Calculated properties

compound; space group; system; theory; remark; result; expt.
Mg2TiGa; No. 123; neutral Ti monovacancy (V_Ti), 32-atom cell; PBEsol; -; density of states within about 0.4 eV of the Fermi level 0.593 states/eV per atom; -
LaSbP2(010); No. 8; 15.9 Å film; PBEsol+D3(BJ); -; electron affinity 4.27 eV; -
MgZn3O4; I4/mmm; neutral Mg vacancy, 40-atom cell; r2SCAN0; doubtful: the moment doesn't fit the electron count, so bands are partly filled on this k-mesh; "theoretical widest gap near the Fermi level 3.691 eV; theoretical gap between filled and empty levels 0.000 eV; net spin moment of the cell 1 μB; largest spin moment on one atom 0.090 μB"; MgZn3O4 (alloy, P63mc): band gap 3.83 eV (film, optical absorption)
Ru3ZnSi2; No. 123; -; vdW-DF-C09; -; density of states within about 0.2 eV of the Fermi level 0.639 states/eV per atom; -
Ta2VO6; P42/mnm; Sb substituting for V, 1 in 4; PBEsol+DMFT; not the ground state; "largest lasting moment of a d shell in the paramagnet 2.893 μB; largest instantaneous moment of a d shell 2.991 μB"; -
Ca4SmB3O10; No. 8; neutral O monovacancy (V_O) (site 6 of 6), 36-atom cell, from the pure elements; r2SCAN; doubtful: it includes the strain energy of another functional's geometry; defect formation energy 6.14 eV; -
BaPt2P3; No. 14; -; TPSSh; -; "theoretical widest gap near the Fermi level 0.514 eV; theoretical gap between filled and empty levels 0.514 eV"; -
Sc3PtNi2; No. 123; -; PBEsol; -; density of states within about 0.2 eV of the Fermi level 0.606 states/eV per atom; -
Hf3ZrSe8; No. 166; -; HSE06+D3(BJ); -; energy of formation -1.53 eV per atom; -
RhPtGe(110); No. 216; 6.1 Å film; LDA; doubtful: it includes the strain energy of another functional's geometry; surface energy 1.95 J/m²; -
Ga3VO7; No. 160; substitutional Ge impurity at the Ga site (Ge_Ga), 1 in 9; HSE06; -; "theoretical gap between filled and empty levels 2.573 eV; net spin moment of the cell 1 μB; largest spin moment on one atom 0.943 μB"; -
Ti6Pt7Al16; No. 225; -; optPBE-vdW; -; density of states within about 0.4 eV of the Fermi level 0.354 states/eV per atom; -
Ta4AlGe(100); No. 97; 6.2 Å film; r2SCAN; -; "mean distance to the nearest neighbour 2.568 Å; distance between the film's outermost nuclei 4.322 Å; shortest distance between two atoms 2.557 Å"; -
HfCoSi(001); No. 62; 7.0 Å film; PBEsol+DMFT; -; "largest lasting moment of a d shell in the paramagnet 0.251 μB; largest instantaneous moment of a d shell 1.427 μB; mass enhancement of the quasiparticles 1.235"; -
Nb5Cu4Si4; No. 87; substitutional Pb impurity at the Si site (Pb_Si), 1 in 12; HISS; -; density of states within about 0.4 eV of the Fermi level 0.235 states/eV per atom; -
TiV2; No. 139; -; PBEsol; -; lowest optical phonon at the zone centre (negative if imaginary) 187.6 cm⁻¹; -